Simulation summary

* CuAu-ordered GaAlAs₂: DFT (r2SCAN) wavenumber of the lowest-lying optical phonon at the Brillouin zone centre (negative if imaginary) 93.83 cm⁻¹
* La₂ScTiO₆ [P4/mmm, no. 123], at 1.5 gigapascals: SevenNet-0 (machine-learned potential) atomic volume 13 A^3/atom
* zinc-blende GaAs [F-43m], +2.4% biaxial strain in the (110) plane, other dimensions held: PET-MAD-S 1.6 (machine-learned potential) total energy per atom referenced to zero strain 11.98 meV atom⁻¹, ⟨σ∥⟩ (tension positive) 3.361 GPa
* PbSi₇C₈ [P3m1, no. 156], ε = -3% along [0001], all other strain components zero: DFT-PBE (remark: doubtful: the gap is so narrow that the bands may be crossed or inverted) theoretical min. direct gap 1.313 eV
* ZrSeTe, 2D form, uniaxially strained in-plane by +1%, normal to a shortest lattice vector: DFT (LDA) work function 5.1 eV
* Sn4GeSi3 [R3m], +1% biaxial strain in the (0001) plane: DFT-PBE electronic density of states near the Fermi level (within about 0.2 eV) 0.134 states/eV per atom
* ZrCo₄Al₈ [I4/mmm, no. 139]: PW91 electronic density of states near the Fermi level (within about 0.4 eV) 0.653 states/eV per atom
* NaLaTi₂O₆ [Amm2, no. 38]: DFT (LDA) (remark: doubtful: it includes the strain energy of another functional's geometry) formation enthalpy -3.4 eV atom⁻¹
* Ba4Zr2SnPbO12 [I4/mmm], +2.25% shear strain between [110] and [001]: DFT-PBEsol total energy per atom referenced to zero strain 1.847 meV atom⁻¹, τ_shear 1.788 GPa
* Ga₂Se₂Te, 2D form, at the lattice parameters of Sb₂Se₂Te: DFT-PBEsol (remark: doubtful) work function 5.9 eV
* theta-Al2O3 [C2/m]: mBJ theoretical band gap 6.3 eV [experiment: band gap = 7.4 eV (θ)]
* ReSSe [P6̄m2, no. 187]: r2SCAN+rVV10 (remark: doubtful: it includes the strain energy of another functional's geometry) formation enthalpy -0.2 eV atom⁻¹
* Ga₂AlNP₂ [P3m1, no. 156]: MACE-MPA-0 (machine-learned potential) G_VRH 40.20 GPa, aggregate Young's modulus Y (VRH) 104.9 GPa, c11 152.4 GPa, c12 65.44 GPa, c13 51.51 GPa, c33 163.0 GPa
* InNaS [P4/mmm, no. 123]: DFT (LDA) atomic volume 25 A^3/atom
* SiC [Amm2, no. 38], under biaxial strain of +3% in the (001) plane: DFT-PBEsol cell parameter a 3.180 Å, b-axis length 6.475 Å, cell parameter along the c axis 8.796 Å, density 2.942 g cm⁻³, mean nearest-neighbour distance 1.811 Å, distance from carbon to the closest atom in its first coordination shell 1.661 Å [experiment: unstrained SiC (carborundum): density = 3.17 g/cm³]
* hexagonal close-packed Ni, under uniaxial strain of -1.6% in the [11̄00] direction: MACE-MPA-0 (machine-learned potential) wavenumber of the lowest-lying optical phonon at the Brillouin zone centre (negative if imaginary) 131.6 cm⁻¹
* ScInN₂ [R3̄m, no. 166]: DFT-PBEsol hole effective mass (harmonic mean over directions) 0.398 m₀
* ZrO₂ [C2/m, no. 12]: optB88-vdW atomic volume 15 A^3/atom [experiment: ZrO2 (P21/c): volume = 11.72 Å³/atom (diffraction)]
* HfTi₂MoN₄ [P3m1, no. 156], at 1.5 gigapascals: DFT-PBE volumetric strain -0.532 %
* Fe₄Co₃Ni [I4/mmm, no. 139], +2.4% biaxial (100) strain at constant perpendicular cell length: DFT-PBE magnetization M 2.2 Bohr magnetons per atom
* Sr2HfTiN4 [C2/m]: SevenNet-l3i5 (machine-learned potential) (remark: without LO-TO splitting) maximum zone-center phonon frequency (no LO-TO splitting) 576 cm⁻¹
* AuO₂ [P4₂/mnm, no. 136]: r2SCAN+rVV10 electronic density of states near the Fermi level (within about 0.2 eV) 0.290 states/eV per atom
* MnTe [Cmc2₁, no. 36], under uniaxial strain of -0.75% in the [010] direction: DFT-PBEsol magnetization M 0.0 Bohr magnetons per atom
* ScAuO₂ [R3̄m, no. 166], at 10 gigapascals: SevenNet-l3i5 (machine-learned potential) c44 10.26 GPa, polycrystalline Poisson's ratio ν (Hill average) 0.415